First-principles data

According to HSE06, Pb3Ti5 (#193) has a computed band gap of 0.00 eV.

According to r2SCAN, In4HgSb4Te (#160) (constrained to the HgIn4As4Te lattice) has a computed band gap of 0.70 eV.

At the r2SCAN level, CsTiSe2 (C2/c) shows a computed band gap of 0.87 eV.

According to BEEF-vdW, In6AgAuNi4 (#10) has a computed band gap of 0.00 eV.

According to r2SCAN, wurtzite-derived Zn2PN3 ((001) biaxial strain, ε_∥ = +2%, ε_⊥ = 0) has a computed band gap of 2.91 eV. Experimentally, unstrained Zn2PN3 (Cmc21) has a band gap of 3.8 eV (powder, 295 K, diffuse reflectance).

At the HISS level, Pd3PtFe4 (#123) (constrained to the Fe4CoPd3 lattice) shows a computed band gap of 0.00 eV.

At the M05-2X level, MgBeZn2Se4 (I-42m) shows a computed band gap of 5.62 eV.

According to PBEsol, Sn2In2Ag5 (#164) (at p = 0.5 GPa) has a computed band gap of 0.00 eV.

At the HSE12 level, MgHg5Se5Te (#25) shows a computed band gap of 0.51 eV.

According to r2SCAN, Pd5YSe (#123) (constrained to the YPd5Te lattice) has a computed band gap of 0.00 eV.

At the PBEsol+DMFT level, AlFe3Ta2 (#123) shows a computed band gap of 0.00 eV.

According to LDA, Ti4GaAlN2 (P-6m2) has a computed band gap of 0.00 eV.

At the r2SCANh level, Y2SeO5 (Aem2) shows a computed band gap of 4.32 eV.

At the HSE06 level, Zn2PdIr2FeTi2 (#115) shows a computed band gap of 0.00 eV.

At the PBEsol level, zincblende AlAs (#216) (biaxially strained by -2% in the (001) plane) shows a computed band gap of 1.17 eV. Experimentally, unstrained AlAs (F-43m) has a band gap of 2.17 eV (300 K).

At the PBEsol+DMFT level, Al4GaFe7 (#164) shows a computed band gap of 0.00 eV.

At the TASK level, PtVSe3Te (#6) shows a computed band gap of 0.00 eV.

According to MS2, D022 VPt3 (I4/mmm) has a computed band gap of 0.00 eV.

According to LDA, Mg2RuCu (P4/mmm) has a computed band gap of 0.00 eV.

At the HISS level, Pt3GeS4 (#25) (remark: doubtful: it relaxed to a cell whose proportions differ from the given one's by over 8%) shows a computed band gap of 0.00 eV.

At the MGGAC level, Ru12Mo (#204) (biaxially strained by +1.5% in the (001) plane) shows a computed band gap of 0.00 eV.

According to evGW0@PBEsol, Ga3Al4P6As (R3m) (+3.6% biaxial strain in the (0001) plane) has a computed band gap of 1.75 eV.

According to DD-r2SCANH, AlAuMg2Te4 (#121) has a computed band gap of 2.27 eV.

According to HSE06, HfSn2H8 (#12) has a computed band gap of 0.00 eV.

At the HISS+SOC level, SrSb4O6Br2 (#139) (biaxially strained by -0.75% in the (001) plane) shows a computed band gap of 1.72 eV.

According to r2SCANh, Al4CO4 (#36) (-1% [100] uniaxial strain) has a computed band gap of 5.08 eV.

According to HSE06, La4AsP2Se (#10) has a computed band gap of 0.00 eV.

According to HSE06, wurtzite AlN (P63mc) (+1.5% shear strain between [1-100] and [11-20]) has a computed band gap of 5.62 eV. Measurements on unstrained AlN (wurtzite, P63mc) find a band gap of 6.0 eV (300 K).

According to r2SCAN, Pt3Nb (#221) (under uniaxial strain of +1.5% in the [001] direction, other dimensions fixed) has a computed band gap of 0.00 eV.

According to HSE06, ScCuAl4Ge2 (R-3m) (+1.2% shear strain between [0001] and [11-20]) has a computed band gap of 0.00 eV.

According to LAK, Cu2Mg2Ba3As4 (#164) has a computed band gap of 0.54 eV.

At the HSE06 level, rhombohedral AlBiO3 (#161) (biaxially strained by +0.5% in the (11-20) plane) shows a computed band gap of 4.22 eV.